Task: estimate the r2SCAN+rVV10 result for SrBi$_{2}$Te$_{4}$ (strontium bismuth telluride) (space group R$\bar{3}$m).
Answer: volume 35.8 Å³ per atom

Q: What does r2SCAN meta-GGA give for ScTaGe (space group I4/mmm)?
A: The volume is 18.9 Å³ per atom.

Q: What does r2SCAN meta-GGA give for La$_{5}$Ir$_{2}$O$_{12}$ (lanthanum iridium oxide) (space group C2/m)?
A: The volume is 15.4 Å³ per atom.

Q: What does r2SCAN+rVV10 give for SmCrS$_{3}$ (samarium chromium sulfide) (space group Pnma)?
A: The volume is 18.6 Å³ per atom.

Task: estimate the r2SCAN+rVV10 result for BiSbS$_{3}$ (space group Pnma).
Answer: volume 24.8 Å³ per atom

Task: estimate the r2SCAN meta-GGA result for Mo$_{4}$GaSe$_{4}$S$_{4}$ (space group F$\bar{4}$3m).
Answer: volume 19.9 Å³ per atom

Q: What does r2SCAN meta-GGA give for SrIn$_{5}$ intermetallic (space group P6/mmm)?
A: The volume is 27.8 Å³ per atom.

Task: estimate the r2SCAN meta-GGA result for MgZrO$_{3}$ (magnesium zirconium oxide) (space group R$\bar{3}$).
Answer: volume 11.6 Å³ per atom

Task: estimate the r2SCAN meta-GGA result for Al$_{2}$Cu$_{2}$Te$_{3}$Se (space group C2).
Answer: volume 25.9 Å³ per atom

Q: What does r2SCAN meta-GGA give for HfSe$_{2}$S (space group P2$_{1}$/m)?
A: The volume is 23.2 Å³ per atom.

Task: estimate the r2SCAN+U result for GdVO3 (space group Pnma).
Answer: volume 11.5 Å³ per atom

Q: What does vdW-DF-cx give for SbS (space group P$\bar{3}$m1)?
A: The volume is 24.9 Å³ per atom.

Task: estimate the r2SCAN+rVV10 result for Ta2Si (space group Pnma).
Answer: volume 16.1 Å³ per atom

Task: estimate the r2SCAN+U result for FeV$_{2}$O$_{4}$ (iron vanadium oxide) (space group Fd$\bar{3}$m).
Answer: volume 10.9 Å³ per atom
When FeV2O4 (Fd-3m) is measured, the volume is 10.79 Å³/atom (diffraction).

Task: estimate the HSE06 hybrid DFT result for Sc3Ga5O12 (space group Ia-3d).
Answer: volume 10.7 Å³ per atom

Task: estimate the r2SCANh result for HgBeSi$_{2}$P$_{4}$ (space group I$\bar{4}$).
Answer: volume 18.8 Å³ per atom

Task: estimate the r2SCANh result for Al$_{2}$Ca$_{3}$Si$_{3}$O$_{12}$ (space group Ia$\bar{3}$d).
Answer: volume 10.3 Å³ per atom
Measurements on it find a volume of 10.38 Å³/atom (diffraction).

Task: estimate the r2SCAN+rVV10 result for Cd$_{4}$TeSe$_{3}$ (space group R3m).
Answer: volume 29.9 Å³ per atom

Q: What does r2SCAN meta-GGA give for Li$_{2}$GeO$_{3}$ (space group C2/c)?
A: The volume is 8.4 Å³ per atom.
Measurements on Li2GeO3 (Cmc21) find a volume of 10.66 Å³/atom (diffraction).

Task: estimate the r2SCAN+U result for SrV2(P2O7)2 (space group P-1).
Answer: volume 12.3 Å³ per atom

Task: estimate the r2SCAN+rVV10 result for CaN$_{6}$ (space group Fddd).
Answer: volume 12.9 Å³ per atom

Task: estimate the r2SCAN meta-GGA result for YbZnIn intermetallic (space group P6$_{3}$/mmc).
Answer: volume 22.7 Å³ per atom

Task: estimate the HSEsol result for Al$_{2}$SbP (space group I$\bar{4}$2d).
Answer: volume 24.1 Å³ per atom

Task: estimate the r2SCAN meta-GGA result for Sr$_{3}$Ca$_{3}$Ru$_{4}$O$_{14}$ (strontium calcium ruthenium oxide) (space group P1).
Answer: volume 12.6 Å³ per atom